Simulation summary

Fr2WOCl5 (space group I4mm), (100) surface, 3.6 Å film by DFT-r2SCAN → surface energy 0.1 J/m²
Si4CSn3 (space group Cm) by DFT (LDA) → calculated band gap 0.0 eV
K5H3F2 (space group C2/m), (110) surface, 14.6 Å film by vdW-DF2 → electron affinity 1.7 eV
Hf6AgSb2, (10-10) film, about 13 Å thick (on the ordered crystal's own axes), with Zr for the outermost Hf by HSEsol → density of states within about 0.2 eV of the Fermi level 0.643 states/eV per atom
Ag3PdLa4 (space group Pmm2), neutral silver-on-lanthanum antisite defect (Ag_{La}) (next to 3 Ag and 4 Pd), 32-atom host supercell, chemical potentials taken from the elemental phases by PET-MAD-S 1.6 (machine-learned potential) → defect formation energy 1.2 eV
TiIrCoSi (space group F-43m), Ge substituting for Si, 1 in 8 by DFT-HSE06 (remark: not the ground state; doubtful: it includes the strain energy of another functional's geometry) → substitution energy 0.7 eV
TiNb2N3 (space group P-6m2), (11-20) surface, 7.3 Å film by DFT-HSE06 → density of states within about 0.2 eV of the Fermi level 0.305 states/eV per atom
ScHfAg (space group Pnma) by OFR2 (remark: doubtful: it includes the strain energy of another functional's geometry) → energy of formation -0.1 eV per atom
(11-20)-oriented Cu2Ni3Ru surface (space group P3m1), t_film = 3.8 Å by DFT-PBEsol → mean distance to the nearest neighbour 2.364 Å, distance between the film's outermost nuclei 2.445 Å, shortest distance between two atoms 2.235 Å
BaGe7P12 (space group R-3), substitutional antimony on the germanium site (Sb_{Ge}) (6-fold site), 1 in every 14 substituted by DFT-r2SCAN → calculated widest gap near the Fermi level 0.970 eV, calculated gap between filled and empty levels 0.000 eV [experiment: undoped BaGe7P12 (R-3): band gap 1.6 eV (powder, diffuse reflectance)]
ordered In0.5Ga0.5N, (100) thin film, thickness ≈ 8 Å, indexed as {11-20} in the underlying hexagonal cell by vdW-DF3-opt2 → ionization potential 5.7 eV
CuC4N3 (space group Ima2) by rev-vdW-DF2 → energy of formation 0.4 eV per atom